DFT results

Formula & Space group & System & Functional & Result & measured \\
\hline
Zr3Co4Ge4 & Immm & -2.4% biaxial strain in the (001) plane & r2SCAN & lattice parameter a 3.737 Å; cell length b 6.428 Å; length of lattice vector c 13.09 Å; mass per unit volume 8.450 g cm⁻³; ⟨d$_{NN}$⟩ 2.449 Å; shortest Ge nearest-neighbour distance 2.329 Å & - \\
CdGaAsS & R3m, rhombohedral & - & r2SCAN & lattice parameter a 4.049 Å; length of lattice vector c 20.21 Å; mass per unit volume 5.018 g cm⁻³; ⟨d$_{NN}$⟩ 2.419 Å & - \\
TaWMo$_{4}$ & Cmmm, orthorhombic & -1% (010) biaxial strain & r2SCAN & lattice parameter a 4.443 Å; cell length b 9.607 Å; length of lattice vector c 4.441 Å; mass per unit volume 13.12 g cm⁻³; ⟨d$_{NN}$⟩ 2.725 Å; shortest Mo nearest-neighbour distance 2.713 Å & - \\
Ta$_{8}$AlGaGe$_{2}$ & P422, tetragonal & - & r2SCAN & lattice parameter a 6.271 Å; length of lattice vector c 5.122 Å; mass per unit volume 13.93 g cm⁻³; ⟨d$_{NN}$⟩ 2.638 Å; shortest Ta nearest-neighbour distance 2.676 Å; distance from tantalum to the furthest atom in its first coordination sphere 3.351 Å & - \\
InAl3P2As2 & R3m & at 4 GPa & r2SCAN & lattice parameter a 3.957 Å; length of lattice vector c 38.78 Å; mass per unit volume 3.862 g cm⁻³; ⟨d$_{NN}$⟩ 2.379 Å; shortest In nearest-neighbour distance 2.472 Å; distance from indium to the furthest atom in its first coordination sphere 2.588 Å & - \\
Al$_{2}$CS & P$\bar{4}$m2, tetragonal & - & r2SCAN & lattice parameter a 3.440 Å; length of lattice vector c 5.124 Å; mass per unit volume 2.684 g cm⁻³; ⟨d$_{NN}$⟩ 2.066 Å & - \\
V$_{3}$Cu & Cmmm, orthorhombic & under 20 GPa & r2SCAN & lattice parameter a 2.995 Å; cell length b 3.776 Å; length of lattice vector c 8.250 Å; mass per unit volume 7.703 g cm⁻³; ⟨d$_{NN}$⟩ 2.410 Å; shortest V nearest-neighbour distance 2.410 Å & - \\
CaNiGeH & P4/nmm, tetragonal & - & r2SCAN & lattice parameter a 3.960 Å; length of lattice vector c 7.804 Å; mass per unit volume 4.678 g cm⁻³; ⟨d$_{NN}$⟩ 2.314 Å & a = 4.004, c = 7.765 Å (diffraction) \\
ordered W$_{0.75}$Mo$_{0.25}$ & Pm$\bar{3}$n, cubic & - & r2SCAN & lattice parameter a 5.054 Å; mass per unit volume 16.66 g cm⁻³; ⟨d$_{NN}$⟩ 2.601 Å & - \\
CuAgGa$_{2}$Br$_{8}$ & C2, monoclinic & under 6 GPa & r2SCAN & lattice parameter a 7.510 Å; cell length b 10.31 Å; length of lattice vector c 7.616 Å; mass per unit volume 5.348 g cm⁻³; shortest Ag nearest-neighbour distance 2.552 Å; distance from silver to the furthest atom in its first coordination sphere 2.581 Å & - \\
ordered Ta$_{2.5}$Nb$_{0.5}$Rh & P$\bar{4}$m2, tetragonal & - & r2SCAN & lattice parameter a 5.149 Å; length of lattice vector c 5.121 Å; mass per unit volume 14.72 g cm⁻³; ⟨d$_{NN}$⟩ 2.640 Å & - \\
MgTl$_{2}$SiSe$_{4}$ & I$\bar{4}$2m, tetragonal & -1% (001) biaxial strain & HSE06 & lattice parameter a 8.068 Å; length of lattice vector c 6.588 Å; mass per unit volume 6.017 g cm⁻³; ⟨d$_{NN}$⟩ 2.582 Å; shortest Se nearest-neighbour distance 2.292 Å; distance from selenium to the furthest atom in its first coordination sphere 2.292 Å & - \\
KTaAs$_{2}$ & I$\bar{4}$2d, tetragonal & +1.6% (001) biaxial strain & HSE06 & lattice parameter a 7.236 Å; length of lattice vector c 10.50 Å; mass per unit volume 4.467 g cm⁻³; ⟨d$_{NN}$⟩ 2.696 Å; shortest K nearest-neighbour distance 3.449 Å; distance from potassium to the furthest atom in its first coordination sphere 3.449 Å & - \\
beta-RbCuC$_{2}$ & - & - & r2SCAN & lattice parameter a 4.503 Å; length of lattice vector c 4.905 Å; mass per unit volume 2.889 g cm⁻³; ⟨d$_{NN}$⟩ 1.892 Å & a = 4.465 Å (X-ray powder diffraction) \\
Zr$_{2}$N$_{2}$Se & P6$_{3}$/mmc, hexagonal & -1% (0001) biaxial strain & HSE06 & lattice parameter a 3.601 Å; length of lattice vector c 13.30 Å; mass per unit volume 6.436 g cm⁻³; ⟨d$_{NN}$⟩ 2.279 Å; shortest Zr nearest-neighbour distance 2.124 Å; distance from zirconium to the furthest atom in its first coordination sphere 2.181 Å & unstrained Zr2N2Se (P63/mmc): a = 3.64, c = 13.164 Å \\
Lu3CuO6 & P-1 & +1% uniaxial strain along [100] & HSE06 & lattice parameter a 3.507 Å; cell length b 5.311 Å; length of lattice vector c 6.777 Å; mass per unit volume 9.217 g cm⁻³; ⟨d$_{NN}$⟩ 2.006 Å; shortest O nearest-neighbour distance 1.823 Å & - \\